Simulation summary

PET-OMAD-S (machine-learned potential) gives ordered YRu$_{2}$GeAs$_{0.5}$P$_{0.5}$ (space group Amm2) a polycrystalline shear modulus in the Voigt-Reuss-Hill approximation of 72.05 GPa, a Hill Young's modulus E$_{H}$ of 185.5 GPa, a maximum phonon frequency at Γ (simulation cell) of 364.9 1/cm, a mixing energy relative to YRu$_{2}$GeP and YRu$_{2}$GeAs in the I4mm structure of 1.824 meV/atom, a Poisson's ratio (Hill) of 0.287 and a longitudinal wave speed c$_{L}$ in a polycrystal of 5.400 km/s.

In the lab, EuOCl (P4/nmm) shows a volume of 17.54 Å³/atom (diffraction). r2SCAN gives europium(III) oxychloride (space group R$\bar{3}$m) a mean atomic volume of 21 Å3/atom.

MACE-MPA-0 (machine-learned potential) predicts that TaMoSi (space group Cmcm) has a bulk modulus B$_{0}$ of 248 GPa.

HSE06 predicts that ordered PbZr$_{0.5}$Ti$_{0.5}$O$_{3}$ (space group Cm) (-1.5% equibiaxial strain in (010)) has a lattice constant a of 5.884 angstrom, a lattice parameter b of 5.853 angstrom, a unit-cell edge length c of 7.836 angstrom, a density ρ of 7.993 g cm⁻³, a mean NN distance of 1.999 angstrom and a min. Ti–1NN distance of 1.815 angstrom.

LDA predicts that Pd$_{5}$Ta (space group Cmmm) (remark: doubtful: it includes the strain energy of another functional's geometry) has an enthalpy of formation of -0.4 eV atom⁻¹.

r2SCAN predicts that NbAg$_{3}$Se$_{4}$ (space group P$\bar{4}$3m) has a lowest zone-centre optic mode frequency (negative when imaginary) of 38.19 1/cm, a direction-averaged lattice contribution to the thermal conductivity at room temperature of 1.955 W/mK and an isotropic average of the lattice thermal conductivity tensor at room temperature in the absence of isotopic disorder of 1.961 W/mK.

Measurements on unstrained TiO2 (P42/mnm) find a highest zone-centre phonon of 828 cm⁻¹ (300 K, polarised Raman). r2SCAN gives rutile TiO2 (space group P42/mnm) (+5.4% shear strain between [110] and [001]) (remark: without LO-TO splitting) a highest phonon wavenumber at q = 0 (without LO–TO splitting) of 813 1/cm.

PBEsol+D3 predicts that Bi$_{4}$Au$_{3}$CuAg$_{4}$ (space group I$\bar{4}$2m) (fixed Ag$_{4}$CuAu$_{3}$Sb$_{4}$ cell) has a calculated bandgap of 0.0 eV.

MACE-MPA-0+D3(BJ) (machine-learned potential) gives ordered Cs$_{0.5}$Rb$_{0.5}$K$_{0.75}$Na$_{0.25}$S (space group Fmm2) a polycrystalline shear modulus in the Voigt-Reuss-Hill approximation of 8.52 GPa, a Hill Young's modulus E$_{H}$ of 22.27 GPa, a maximum phonon frequency at Γ (simulation cell) of 202.0 1/cm, a mixing energy relative to CsRbNa$_{2}$S$_{2}$ and CsRbK$_{2}$S$_{2}$ in the P4mm structure of 8.216 meV/atom, a Poisson's ratio (Hill) of 0.308 and a longitudinal wave speed c$_{L}$ in a polycrystal of 3.199 km/s.

mBEEF predicts that Cd$_{2}$Rb$_{2}$OSe$_{2}$ (space group C2/m) has a m$_{e}$* of 0.26 m_e.

PET-OMAD-S (machine-learned potential) gives delafossite silver aluminum oxide (space group R$\bar{3}$m) (at 12 gigapascals) a bulk modulus B$_{0}$ of 221 GPa.

r2SCAN predicts that LiLuNiSn (space group F-43m) (-2% biaxial strain in the (001) plane) has an energy difference ΔE with respect to the unstrained lattice of 7.984 meV/atom and an average in-plane stress (tensile positive) of -3.985 GPa.

r2SCAN+rVV10 gives ordered Sn$_{0.25}$Ge$_{0.75}$S (space group Pm) an average distance from the S site to its 3 nearest neighbors of 2.485 angstrom.

HISS gives ordered Al$_{0.5}$In$_{0.5}$Pt (space group Cmcm) (fixed MgPt$_{2}$In cell) a calculated bandgap of 0.0 eV.

PBEsol gives AlScCu$_{2}$O$_{4}$ (space group R$\bar{3}$m) (1/1 superlattice) a polycrystalline shear modulus in the Voigt-Reuss-Hill approximation of 56.56 GPa, a Hill Young's modulus E$_{H}$ of 151.8 GPa, an elastic constant C$_{11}$ of 231.0 GPa, an elastic constant C$_{12}$ of 79.31 GPa, an elastic constant C$_{13}$ of 108.2 GPa and an elastic constant C$_{33}$ of 476.2 GPa.

r2SCAN+D4 predicts that ordered Cs$_{0.5}$Rb$_{0.5}$GaO$_{2}$ (space group I$\bar{4}$) has a harmonic mean of the directional hole effective masses of 2.359 m_e.

WC gives TlAg$_{2}$NaCl$_{6}$ (space group R3) a calculated minimum vertical band gap of 0.457 eV.

HSE06 predicts that ordered Mg$_{2}$Si$_{0.5}$Ge$_{0.5}$O$_{4}$ (space group F$\bar{4}$3m) (remark: doubtful: it includes the strain energy of another functional's geometry) has a mixing energy relative to Mg$_{2}$SiO$_{4}$ and Mg$_{2}$GeO$_{4}$ in the Fd$\bar{3}$m structure of 4.385 meV/atom.

optB88-vdW predicts that ZnAg$_{2}$ (space group I4/mmm) (-1.2% equibiaxial strain in (100)) (remark: doubtful: the differences between the cells may be largely numerical noise or rounding; without LO-TO splitting) has a highest phonon wavenumber at q = 0 (without LO–TO splitting) of 169 1/cm.

r2SCAN gives Pd$_{2}$LaMgLi (space group I$\bar{4}$m2) (ε = +1.6% along [100], all other strain components zero) a density of states within about 0.2 eV of the Fermi energy of 0.466 states/eV per atom, an energy difference ΔE with respect to the unstrained lattice of 1.549 meV/atom and a σ (uniaxial, tension positive) of 1.494 GPa.

PBEsol predicts that Sr4PBiO (space group I4mm) has an elastic constant C$_{33}$ of 78.07 GPa, an elastic constant C$_{44}$ of 25.31 GPa, a Poisson's ratio (Hill) of 0.235, a longitudinal wave speed c$_{L}$ in a polycrystal of 4.040 km/s, a transverse sound velocity v$_{t}$ of the polycrystalline aggregate of 2.377 km/s and a Debye temperature (elastic) of 256.6 K.

HSE06 predicts that V2In2N (space group R-3m) has a density of states within about 0.2 eV of the Fermi energy of 0.327 states/eV per atom.

OFR2 gives Rh$_{2}$Lu$_{2}$Sb (space group Immm) a density of states within about 0.2 eV of the Fermi energy of 0.407 states/eV per atom.

PBEsol gives Al8CoPtNi2 (space group C2/m) (remark: doubtful: the cell and its end members may not have kept one structure) a mixing energy relative to Al$_{4}$PtNi and Al$_{4}$CoNi in the Cmmm structure of 24.06 meV/atom.